[r²SCAN] In2S3 (C2/m), +3% biaxial (001) strain at constant perpendicular cell length (remark: without LO-TO splitting): top zone-centre optical mode = 301 1/cm; vs experiment: unstrained In2S3 (tetragonal defect spinel, I41/amd): highest zone-centre phonon = 367 cm⁻¹ (Raman scattering)
[PBEsol] CsLi2TeBr (I4mm) (remark: without LO-TO splitting): top zone-centre optical mode = 366 1/cm
[PBEsol] Ru3Mo3Al2 (R32) (remark: without LO-TO splitting): top zone-centre optical mode = 342 1/cm
[PET-OMat-S (machine-learned potential)] Ba2FeSbO6 (Fm-3m) (remark: not the ground state; without LO-TO splitting): top zone-centre optical mode = 678 1/cm
[PET-OMat-S (machine-learned potential)] Cr2Tl (I4/mmm) (remark: without LO-TO splitting): top zone-centre optical mode = 234 1/cm
[HSEsol] BaCdPt2In (F222) (remark: without LO-TO splitting): top zone-centre optical mode = 148 1/cm
[r²SCAN] Be4CdSSe4 (Imm2) (remark: without LO-TO splitting): top zone-centre optical mode = 556 1/cm
[PET-OMAD-S (machine-learned potential)] Sc2SiGe (Amm2), [010]–[001] shear strain: +2.25% (remark: without LO-TO splitting): top zone-centre optical mode = 340 1/cm
[r²SCAN] AgBiO2 (C2/m) (remark: without LO-TO splitting): top zone-centre optical mode = 590 1/cm
[HSE06] NaInTiF6 (P312) (remark: without LO-TO splitting): top zone-centre optical mode = 596 1/cm
[PBEsol] MgZnIn4O8 (F-43m) (remark: without LO-TO splitting): top zone-centre optical mode = 578 1/cm
[r²SCAN] ScPt2Zn (I4/mmm), -2.25% uniaxial strain along [100], other dimensions held (remark: without LO-TO splitting): top zone-centre optical mode = 281 1/cm
[PET-OMAD-S (machine-learned potential)] LuCuGe (P6_3/mmc) (remark: without LO-TO splitting): top zone-centre optical mode = 238 1/cm
[r²SCAN] cubic antiperovskite Sr3SnO (remark: without LO-TO splitting): top zone-centre optical mode = 251 1/cm
[PBEsol] Ca2Cu4Te3Se (Cm), pressure: 1.5 GPa (remark: without LO-TO splitting): top zone-centre optical mode = 215 1/cm
[r²SCAN] rhombohedral KNbO3 (R3m), under biaxial strain of +0.8% in the (11-20) plane (remark: without LO-TO splitting): top zone-centre optical mode = 599 1/cm; vs experiment: unstrained KNbO3 (R3m): highest zone-centre phonon = 600 cm⁻¹ (A1(TO) frequency)